Computed values

compound & space group & system & method & remark & result & experimental value \\
\hline
Ni3 Pt1 Sr2 & R$\bar{3}$m & at the lattice parameters of Sr$_2$PtPd$_3$ & MACE-MPA-0 (machine-learned potential) & - & lowest optical phonon frequency at Γ (imaginary shown as negative) 17.19 cm^-1 & - \\
2H-WSe$_2$ & - & under +3% shear between [11$\bar{2}$0] and [0001] & r2SCAN+D3(BJ) & - & calculated bandgap energy 1.12 eV & unstrained WSe2 (P63/mmc): band gap 1.2 eV (indirect) \\
H2 Na2 S1 & C2/c & - & WC & doubtful & electron effective mass 0.43 m₀ & - \\
Mg1 S1 & R3m & - & vdW-DF-C09 & - & lowest optical phonon frequency at Γ (imaginary shown as negative) 62.54 cm^-1 & - \\
Hf1 O4 Sn1 & Cmmm & P = 7.5 GPa & r²SCAN & without LO-TO splitting & ω$_{max}$(Γ) 825 cm^-1 & - \\
Au3 Ti1 & Pm$\bar{3}$m & - & MACE-MPA-0 (machine-learned potential) & - & longitudinal wave speed c$_L$ in a polycrystal 3.299 km/s; isotropic aggregate V$_S$ 1.218 km/s; Debye temperature Θ$_D$ from the average sound velocity 157.8 K & - \\
V1 W1 Zr2 & R$\bar{3}$m & - & GGA-PBEsol & - & average volume per atom 18.1 Å^3/atom & - \\
HfTi2AlB & P4/mmm & on the lattice of HfTi2InB & r²SCAN & - & DOS within ~0.2 eV of E$_F$ 0.561 states/eV per atom & - \\
WAuNi2 & I-4m2 & - & GGA-PBEsol & - & lowest optical phonon frequency at Γ (imaginary shown as negative) 123.5 cm^-1 & - \\
L12 MnNi$_3$ & Pm$\bar{3}$m & uniaxial strain ∥ [001]: +1% & HISS & - & largest atomic spin magnetic moment 4.063 μ_B & unstrained MnNi3 (Pm-3m): ordered moment 3.18 μB (powder, for Mn, ordered, W = 0.905, neutron diffraction) \\
Ga2 In2 N3 Sb1 & R3m & P = 16 GPa & r²SCAN & - & average volume per atom 15.1 Å^3/atom & - \\
Pt6 Sb1 Zn1 & Fm$\bar{3}$m & - & PET-OMat-S (machine-learned potential) & - & lowest optical phonon frequency at Γ (imaginary shown as negative) -27.82 cm^-1 & - \\
ordered Mg$_{0.25}$Zn$_{0.25}$Cd$_{0.5}$Te & Cm & - & r²SCAN & - & electron effective mass 0.12 m₀ & - \\
CsRb2TaTe4 & I-42m & - & GW (G₀W₀@PBEsol) & - & calculated bandgap energy 2.64 eV & - \\
K2 Nb1 O4 Rb1 & I$\bar{4}$2m & - & HSE06+BSE & - & binding energy E$_b$ of the lowest-energy direct exciton 1.153 eV; excitation energy of the lowest-lying bright excitonic state 4.291 eV; index of refraction n at a wavelength of 589 nm accounting for electron-hole attraction 1.724 & - \\
ordered Al$_{0.5}$In$_{0.5}$O & I4mm & uniaxial strain ∥ [110]: +2% & r²SCAN & - & static k value 9.5 & - \\
Cu1 O3 Si1 & Pmma & +0.5% biaxial strain parallel to (001) & r2SCAN+D3(BJ) & not the ground state & largest atomic spin magnetic moment 0.723 μ_B; energy relative to the unstrained structure 0.331 meV per atom; mean biaxial stress (tension positive) 0.936 GPa & - \\
Ba2 Zn3 & R$\bar{3}$m & - & r2SCAN+SOC & - & DOS within ~0.2 eV of E$_F$ 1.077 states/eV per atom & - \\
ZnHg3Se4 & Amm2 & - & GGA-PBEsol & - & ΔH$_f$ -0.27 eV/atom & - \\
ordered BSi$_{0.5}$Ge$_{1.5}$P & C2 & - & r2SCAN+SOC & - & calculated bandgap energy 0.60 eV & - \\
H4NI & P4/nmm & - & rVV10 & - & average volume per atom 13.5 Å^3/atom & - \\
V2Ag3 & I4/mmm & - & MACE-MPA-0 (machine-learned potential) & - & Hill-averaged shear modulus G$_H$ 27.73 GPa; VRH Young's modulus 76.56 GPa; C$_{11}$ 198.2 GPa; C$_{12}$ 45.07 GPa; C$_{13}$ 80.17 GPa; C$_{33}$ 153.4 GPa & - \\
PbZn3Se4 & P-43m & - & GGA-PBEsol & without LO-TO splitting & ω$_{max}$(Γ) 191 cm^-1 & - \\
Mg1 O4 S1 & I$\bar{4}$ & - & revTPSS & - & average volume per atom 17.6 Å^3/atom & Mg1 O4 S1 (Pnma): volume 11.35 Å³/atom (293 K, diffraction) \\